{"formula": "GeIBr2", "sg": "C2/m", "case": "at 1 GPa", "xc": "r²SCAN+D3(BJ)", "me* [m₀]": 0.86}
{"formula": "TiRh", "sg": "P4/mmm", "case": "+1% biaxial strain in the (001) plane", "xc": "r²SCAN", "atomic volume [Å3/atom]": 14.9, "expt.": "unstrained TiRh (P4/mmm): volume = 14.60 Å³/atom (diffraction)"}
{"formula": "C4H6O2S2", "sg": "P-1", "case": "at 4.5 GPa", "xc": "HSE06+D3", "longest O–neighbour distance in the first coordination sphere [Å]": 1.232, "volume change [%]": -18.77}
{"formula": "Ba2Zn2Se3S", "sg": "P1", "xc": "r²SCAN0", "remark": "doubtful: it includes the strain energy of another functional's geometry", "ΔE relative to the Pm configuration [meV per atom]": 1.371}